With r²SCAN, we obtain for the (103) surface of orthorhombic LiTi2N3 (space group Fddd, #70) a surface energy of 1.2 J/m².
Calculations on trigonal Nd4O5Te (space group P-3m1, #164) with HSE06 (remark: 4f levels left out) yield a calculated minimum direct band gap of 1.90 eV and a calculated band gap with SOC of 1.34 eV.
With r²SCAN, we obtain for the (013) surface of TiCuSi (space group Pnma) a vacuum work function of 4.3 eV.
Calculations on a neutral missing Ca atom in cubic Ca6Sn2O (space group Fm-3m, #225) with r²SCAN yield a net magnetic moment of the vacancy supercell relative to the pristine supercell of 0.15 Bohr magnetons.
With r²SCAN, we obtain for the (10-13) surface of CaAl3 (space group P63/mmc) a surface energy of 0.9 J/m².
With r²SCAN+rVV10, we obtain for Ca2Ag2Bi2Ge2(OH)2Se7 (space group P21/m) a crystallographic density Dx of 6.13 g/cm3 and an atomisation energy per atom of 3.70 eV atom⁻¹.
Calculations on hexagonal KTiW3Si8N16 (space group P-6m2, #187) with r²SCAN yield an incompressibility of 101 GPa.
Calculations on tetragonal WO2 (tungsten dioxide) (space group P42/mnm, #136) with r²SCAN+U yield a mean atomic volume of 12 Å3/atom. In the lab, WO2 (P21/c) shows a volume of 11.09 Å³/atom (diffraction).
With r²SCAN, we obtain for the (112) surface of triclinic Pb12HgZr11O36 (space group P1, #1) (remark: perhaps lowered by a distortion) a surface energy of 0.8 J/m².
With r²SCAN, we obtain for trigonal Zr3Tl2C2 (space group P-3m1, #164) a mean atomic volume of 18 Å3/atom.
With r²SCAN+rVV10, we obtain for rhombohedral Y6Zr3O13Cl2F2 (space group R-3m, #166) a shear modulus of elasticity of 42 GPa and a Young's modulus of 109 GPa.
With PBEsol, we obtain for scheelite-type LuVO4 (space group I41/a) a mean atomic volume of 11 Å3/atom. Experimentally, LuVO4 (I41/amd) has a volume of 12.80 Å³/atom (298 K, diffraction).
Calculations on NaSr2Y2Os6Si6 (space group I4/mmm) with r²SCAN yield a mean atomic volume of 20 Å3/atom.
With r²SCAN+rVV10, we obtain for Mo3S8 (space group P3m1) a mean atomic volume of 24 Å3/atom.
Calculations on CsW9N12 (space group P-62m) with r²SCAN yield a shear modulus of elasticity of 64 GPa and a Young's modulus of 165 GPa.
With HSE06, we obtain for rhombohedral AcFeO3 (space group R-3c, #167) a calculated energy gap of 3.7 eV.
With r²SCAN+U, we obtain for monoclinic Y7Cu16TaO32 (space group C2, #5) a signed distance to the hull of all other phases (positive above) of 23 meV atom⁻¹.
With r²SCAN, we obtain for tetragonal Ti4VN5 (space group I4/m, #87) a net magnetic moment μ of 0.0 Bohr magnetons per atom.
Calculations on rhombohedral Cu2ReCl6 (space group R-3, #148) with optB88-vdW yield a crystallographic density Dx of 4.46 g/cm3 and a signed distance to the hull of all other phases (positive above) of 46 meV atom⁻¹.
With r²SCAN, we obtain for the (0001) surface of rhombohedral Li2Ni2Ga3 (space group R-3m, #166) (spin-restricted) a surface energy of 0.7 J/m².
Calculations on monoclinic LuNb3O6 (space group Cm, #8) with r²SCAN yield a mean atomic volume of 13 Å3/atom.
Calculations on Pt7ZnGa4 (space group P4mm) with r²SCAN yield a crystallographic density Dx of 16.07 g/cm3, a signed distance to the hull of all other phases (positive above) of 99 meV atom⁻¹, an atomisation energy per atom of 4.92 eV atom⁻¹ and an electronic density of states at the Fermi level N(EF) of 0.27 per eV per atom.
With r²SCAN, we obtain for triclinic K7LaIrTa7O24 (space group P1, #1) an incompressibility of 201 GPa.
With r²SCAN, we obtain for orthorhombic TlBa2SmO5 (space group Pnma, #62) an E_f of -2.5 eV atom⁻¹.